Computed values

CdZnSe₂ (space group R3m), (0001) plane strained biaxially by +1% | HSE06@PBE | theoretical E_g: 1.69 eV; vs expt.: unstrained CdZnSe2 (alloy, F-43m): band gap = 2.1 eV (experimental value quoted from Adachi's 2009 compilation)
GeSiO₄ (space group Cmmm), (001) plane strained biaxially by +1.5% | PBE0@PBE | theoretical E_g: 5.61 eV
strontium titanate (space group Amm2), using the BaTiO₃ cell parameters | PBE | lowest optical phonon frequency at Γ (imaginary shown as negative): -63.06 cm^-1 | one-third of the trace of the high-frequency dielectric tensor: 5.297 | long-wavelength refractive index n_∞ averaged over polarisation directions: 2.301; vs expt.: unstrained SrTiO3 (Pm-3m): electronic permittivity = 6.2 (square of refractive index), refractive index = 2.409 (single crystal, at 589 nm, Verneuil boule)
ZrNbF₆ (space group Fm3̄m), (111) plane strained biaxially by +1% | PW91 | DOS within ~0.2 eV of E_F: 1.064 states/eV per atom | strain energy: 0.210 meV atom⁻¹ | mean biaxial stress (tension positive): 0.192 GPa
LaSbN₂Cl₂ (space group Pmm2), using the LaSbN₂Br₂ cell parameters | PBE+D3(BJ) (remark: doubtful: the average over energy may be far from the value at the Fermi level itself, and can even change the other way) | DOS within ~0.2 eV of E_F: 0.260 states/eV per atom
TaMoSSe3 (space group P3m1) | rev-vdW-DF2 | DOS within ~0.2 eV of E_F: 0.437 states/eV per atom
AgIn (space group P4/mmm), (110) plane strained biaxially by +1% | r2SCAN | ε_⊥ (normal to the (110) plane): -1.003 %
K₂LiBiCl₆ (space group P4/mmm) | PBE | lowest optical phonon frequency at Γ (imaginary shown as negative): -41.02 cm^-1
Mg2ZnO3 (space group P63/mmc) | r2SCAN+rVV10 (remark: doubtful: it includes the strain energy of another functional's geometry) | total energy with respect to the P3̄m1-ordered phase: -2.035 meV atom⁻¹
PbTi₂NbO₆ (space group P4/mmm) | PBE | average volume per atom: 11.9 Å3/atom
AuGaO₂ (space group P4mm) | vdW-DF-C09 | average volume per atom: 13.6 Å3/atom
AgAuB4C4 (space group P2/m) | PBE | formation enthalpy: 0.26 eV/atom
Mn2PAs (space group Pmn21) | PBEsol | formation enthalpy: -0.51 eV/atom
YSc₂InN₄ (space group I4̄m2), -3% uniaxial deformation along [110] | PBEsol | strain energy: 11.69 meV atom⁻¹ | tension-positive uniaxial stress: -10.09 GPa
In₂Ga₂SSe₃ (space group P3m1), +2% biaxial strain in (0001), no Poisson relaxation | SCAN | average electron effective mass: 0.14 m₀
L10 FePt (space group P4/mmm) | PBEsol | DOS within ~0.2 eV of E_F: 0.679 states/eV per atom | average Fermi velocity: 4.997 10⁵ m/s | degree of spin polarisation around E_F: -40.16 % | maximum site-projected spin moment: 2.976 μ_B; vs expt.: ordered moment = 2.8 μB (for Fe, by neutron diffraction, on a bulk sample)
Ni₂OSBr₂ (space group Pmm2), pressurized to 1.5 GPa | rev-vdW-DF2 | net spin moment: 0.07 μB per atom
SiGe₅N₈ (space group Pm), [010]–[001] shear strain: +2.25% | vdW-DF-cx | average electron effective mass: 0.31 m₀
Al₃O₄ (space group Imma), pressurized to 3 GPa | RPBE | DOS within ~0.4 eV of E_F: 0.179 states/eV per atom
ZrNb₄C₂N₃ (space group R3m), (0001) plane strained biaxially by -0.8% | PBEsol | average volume per atom: 10.9 Å3/atom
magnesium silicon arsenide (space group R3̄m), +3% biaxial strain in (0001), no Poisson relaxation | PBE | lowest optical phonon frequency at Γ (imaginary shown as negative): 100.6 cm^-1
CdHgZn₂S₄ (space group P3m1), ordering with P3m1 symmetry, 10% of pairs unlike | SevenNet-l3i5 (machine-learned potential) | average volume per atom: 23.3 Å3/atom
InGaPAs (space group R3m), (0001) plane strained biaxially by +2.4% | HSE06 | theoretical direct band gap: 0.757 eV
LaRhGe₃ (space group I4mm), +2.4% biaxial strain in (110), no Poisson relaxation | r2SCAN | DOS within ~0.2 eV of E_F: 0.309 states/eV per atom | strain energy: 16.16 meV atom⁻¹ | mean biaxial stress (tension positive): 5.129 GPa
MgAgAs-type ScAuSn, +1.5% uniaxial deformation along [001] | CHGNet 0.3.0+D3(BJ) (machine-learned potential) (remark: without LO-TO splitting) | highest Γ-point phonon frequency: 132 cm^-1
FeAs₂O₆ (space group Pmna) | PBE+U | net spin moment: 0.44 μB per atom
GeSiN2O (space group Cm) | RPBE+D3 | theoretical E_g: 3.53 eV
cubic Li3Bi (space group Fm-3m) | LDA (VWN) | average electron effective mass: 0.36 m₀
RuNiCuAl₃ (space group Amm2) | AM05 | theoretical E_g: 0.00 eV
theta-alumina, +2% biaxial strain in (001), no Poisson relaxation | HSE06@PBE | theoretical direct band gap: 6.126 eV; vs expt.: unstrained Al2O3 (α (sapphire), R-3c): band gap = 8.8 eV
chromium(III) fluoride (space group R3̄c), (101̄0)-layered antiferromagnetic order | PBEsol+U | average volume per atom: 11.4 Å3/atom
Hf₂ZrTiO₈ (space group Pm), (001) plane strained biaxially by -3% | vdW-DF-cx | theoretical E_g: 3.17 eV